Formula & Space group & Case & Theory & Remark & Result & observed \\
\hline
GeO & - & two-dimensional structure & PBEsol & - & lowest optical phonon at the zone centre (negative if imaginary) 118.8 cm⁻¹ & - \\
rock-salt ScN & - & +3.38% shear strain between [110] and [001] & PW91 & - & density of states within about 0.2 eV of the Fermi level 0.023 states/eV per atom; energy relative to the unstrained cell 6.908 meV/atom; shear stress 5.660 GPa & - \\
Na$_{2}$TeCl$_{3}$Br$_{3}$ & R3m, #160 & - & r2SCAN+rVV10 & - & hole mass (harmonic mean over directions) 1.457 m_e & - \\
Zr2Ti3N5 & C2/m & - & PBE & - & shortest distance from Zr to its first shell of neighbours 2.200 Å; longest distance from Zr to its first shell of neighbours 2.302 Å & - \\
GeSi$_{7}$C$_{8}$ & P3m1, #156 & - & RPBE & - & hole mass (harmonic mean over directions) 0.610 m_e & - \\
rock-salt YAs & Fm-3m & - & PBE & - & volume 25 Å³/atom & volume = 24.21 Å³/atom (diffraction) \\
Cr$_{2}$P & I4$_{1}$/amd, #141 & - & PET-OMat-S (machine-learned potential) & - & energy of formation 0.2 eV/atom & - \\
WO$_{3}$ & Pm$\bar{3}$m, #221 & +1.5% biaxial strain in the (110) plane & rVV10 & doubtful & mean electron mass 0.25 m_e & unstrained WO3 (P21/c): electron mass = 0.9 m_e (298 K, approximate value) \\
1T-PtTe$_{2}$ & - & - & PBE+D3(BJ) & - & density of states within about 0.2 eV of the Fermi level 0.436 states/eV per atom & - \\
MoO$_{2}$ & - & two-dimensional structure & PBE0@PBE & - & electron affinity 4.9 eV & - \\
K$_{2}$Na$_{2}$OCl$_{2}$ & I4/mmm, #139 & - & PBEsol & - & volume 26 Å³/atom & - \\
LaNdCuO$_{4}$ & I4mm, #107 & -2.4% uniaxial strain along [110] & PBE & doubtful & density of states within about 0.2 eV of the Fermi level 0.482 states/eV per atom; spin polarisation near the Fermi level 82.86 %; energy relative to the unstrained cell -5.634 meV/atom & - \\